Computed values

tetragonal Cs₂PbSi in I4₁/a, #88
functional: DD-r2SCANH with spin-orbit coupling
excess of the least direct gap over the band gap by DD-r2SCANH: 0.04 eV

tetragonal Ta₂Si in I4/mcm, #140
functional: PBEsol
bulk modulus: 228 GPa

BeAl2GeN4 in I-4
functional: r2SCAN
electronic permittivity by r2SCAN: 4.56

monoclinic Ni₃Sn₄ in C2/m, #12
functional: r2SCAN
bulk modulus: 113 GPa

rhombohedral CoSc₃O₆ in R3̄, #148, temperature: 300
functional: r2SCAN
lattice thermal conductivity along c at 300 K by the Boltzmann equation in r2SCAN: 18.19 W/(m K)

rhombohedral ZnB₃As₃Se in R3m, #160
functional: a fit to the RPA's screening (on r2SCAN's bands)
inverse range of the screening: 1.31 Å⁻¹

orthorhombic CsAlSb₄ in Pnma, #62
functional: HSE06
calculated band gap: 0.90 eV

CsBa2Pd2Si15 in Imma, no spin
functional: r2SCAN
formation energy: -0.20 eV/atom

orthorhombic NaCdAs in Pbca, #61
functional: HSEsol
calculated band gap: 0.06 eV

triclinic MgPdI₄ in P1̄, #2
functional: LDA
density: 5.62 g/cm³
energy above competing phases: 56 meV/atom

orthorhombic NaAl(CN₂)₂ in Pbcn, #60, (001) facet
functional: r2SCAN
surface energy: 0.52 J/m2

Ge3Te2Cl6 in P-3
functional: PBEsol
density: 3.11 g/cm³
energy above competing phases: 51 meV/atom
states at Fermi level: 0.15 per eV per atom

cubic Pt₄Cu₃Ge in Im3̄m, #229
functional: r2SCAN
density: 15.78 g/cm³
energy above competing phases: 52 meV/atom
cohesive energy: 5.01 eV/atom
states at Fermi level: 0.51 per eV per atom

orthorhombic Sr₂SnO₄ in Cmce, #64
functional: HSE06
calculated least direct gap: 4.72 eV
expt.: optical gap 4.6 eV (roughly, at an unstated temperature, by optical absorption)

triclinic CuV₂O₆ in P1̄, #2
functional: HSE06, on the structure from r2SCAN+U, of the electrons alone, at long wavelengths
birefringence: 0.154
refractive index: 2.129

CdAl6SiSb8 in P-42m
functional: a learned potential, Reuss's bound at 300 K, on a structure that the potential relaxed and DFT didn't
Reuss bulk modulus at 300 K by a learned potential: 56.7 GPa

KBa3Hf2Nb2O12 in P-4m2
functional: r2SCAN
shear modulus: 106 GPa
Young's modulus: 265 GPa

Rb2ZnGeTe4 in C2/c
functional: r2SCAN+rVV10
shear modulus: 7 GPa
Young's modulus: 19 GPa

rhombohedral MgMnGe₂O₆ in R3, #146
functional: r2SCAN+U
largest atomic moment: 4.14 μB
magnetisation: 0.00 T
lead of parallel spins over the best other order: -3 meV per magnetic atom

orthorhombic VMn₂Co₃Ge₃ in Pnma, #62, (010) facet
functional: r2SCAN
surface energy: 1.76 J/m2

rhombohedral Ba₄SrFeOs₂O₁₂ in R3̄m, #166
functional: r2SCAN+U
density: 7.31 g/cm³
energy above competing phases: 8 meV/atom
states at Fermi level: 0.35 per eV per atom

hexagonal Rb₃Ta₃O₆(BO₃)₂ in P6̄2m, #189
functional: r2SCAN
net magnetic moment: 0.00 μB/atom

monoclinic Ag₃InO₆ in C2/m, #12
functional: HSE06
calculated least direct gap: 2.11 eV

orthorhombic ReRuP in Pnma, #62, (100) facet
functional: r2SCAN
surface energy: 2.09 J/m2